[HSE06] CuBiO3 [P21/c], (001) surface, 8.4 Å film: IP = 6.39 eV
[LDA] ordered WS1.5Te0.5 [P2/m], ultrathin sheet, 2L: IP = 5.92 eV
[mTASK] MgSO4 [I41/amd], (110) surface, 4.7 Å film: IP = 8.30 eV
[LDA] calcium tin oxide(10-11) slab [R-3], 13.6 Å thick layer: IP = 5.38 eV; vs experiment: CaSnO3 (Pnma): ionisation energy = 8.305 eV (film, 12 nm, in situ UPS)